crystal	symmetry	system	theory	remark	highest-frequency Γ mode without LO–TO splitting [cm⁻¹]	expt.
BiCaBO4	C2/m	-	r2SCAN	without LO-TO splitting	1360	-
ordered Mg0.5Cd0.5S	P3m1	ε = -3% along [1-100], all other strain components zero	PBEsol	without LO-TO splitting	348	-
Hf4N	Cmmm	lattice parameters set to Ti4N values	HISS	without LO-TO splitting	731	-
BeSr2N2	I4/mmm	-	LDA	without LO-TO splitting	1227	-
TiZr2HfO8	P-42m	-	PBEsol	without LO-TO splitting	727	-
AlZr2Sc	P4/mmm	-	r2SCAN	without LO-TO splitting	290	-
Bi2Cs2O5	P1	-0.75% uniaxial deformation along [100]	r2SCAN	doubtful: this method may have relaxed the cell to another structure than the given one; without LO-TO splitting	610	-
TiW2Si2C5	R3m	-	PET-MAD-S 1.6 (machine-learned potential)	without LO-TO splitting	769	-
Ni2CuPt3Nb6	C2/m	under 5 GPa	PBEsol	without LO-TO splitting	280	-
ferroelectric lithium metaniobate	-	-	PBEsol	without LO-TO splitting	876	LiNbO3 (R-3): highest zone-centre phonon 738 cm⁻¹ (powder, Raman scattering)
PbSi5	C2/m	(001) biaxial strain, ε = +2.4%	PET-OMAD-S (machine-learned potential)	without LO-TO splitting	469	-
Ru2Co2Ni	P2/m	-3% biaxial strain in the (001) plane, other dimensions held	CHGNet 0.3.0 (machine-learned potential)	without LO-TO splitting	262	-
Au2Ni3Y	P6/mmm	-	PBEsol	without LO-TO splitting	269	-
NiRhCaSi2	I-4m2	ε = +2.4% along [110], all other strain components zero	r2SCAN	without LO-TO splitting	369	-
YLa5O9	P31m	-	SevenNet-0 (machine-learned potential)	without LO-TO splitting	485	-
SnCd4Se5	I-4	-	PBEsol	without LO-TO splitting	182	-
In7As2Sb5	R3m	-	MACE-MPA-0+D3(BJ) (machine-learned potential)	without LO-TO splitting	204	-
Al2P	P-3m1	-	PBEsol	without LO-TO splitting	364	-
Ta2Se3	P2_1/m	-	PBEsol	without LO-TO splitting	284	-
Hg3BeMg2Te6	P3m1	-	PET-OMat-S (machine-learned potential)	without LO-TO splitting	452	-
A7 elemental phosphorus	R-3m	-	PBEsol	without LO-TO splitting	344	P (orthorhombic A17 black phosphorus, Cmce): highest zone-centre phonon 467 cm⁻¹ (Raman)
Pt6MoAl	P4/mmm	-	EAM (force field)	without LO-TO splitting	265	-
Ag4Rh	I4/m	-1.2% uniaxial deformation along [001]	PET-OMat-S (machine-learned potential)	without LO-TO splitting	164	-
Au2MgCa	P4/mmm	applied [100]–[001] shear of +3.6%	PET-MAD-S 1.6 (machine-learned potential)	without LO-TO splitting	245	-
chalcopyrite copper indium ditelluride	-	(110) biaxial strain, ε = -0.5%	r2SCAN	without LO-TO splitting	172	-
ZnCd2PbSe4	Pm	(001) biaxial strain, ε = +1.2%	SevenNet-0 (machine-learned potential)	without LO-TO splitting	177	-
ordered GaTe0.75Se0.25	Pm	applied [100]–[010] shear of +3%	rVV10	without LO-TO splitting	267	-
CaYIr4	F-43m	+3% biaxial strain in the (001) plane	PET-OMat-S (machine-learned potential)	without LO-TO splitting	214	-
CrTi2Hf	Immm	-	r2SCAN	without LO-TO splitting	269	-
Ca2O2Cl3	C2/m	-3% uniaxial strain along [100]	r2SCAN	without LO-TO splitting	1158	-
hexagonal gallium monophosphide	-	under 2 GPa	PBEsol+D4	without LO-TO splitting	387	GaP (F-43m) at ambient pressure: highest zone-centre phonon 364.8 cm⁻¹ (far-infrared ellipsometry)
RbZn4P2Bi	R-3m	on the lattice of RbCd4P2Bi	r2SCAN	without LO-TO splitting	295	-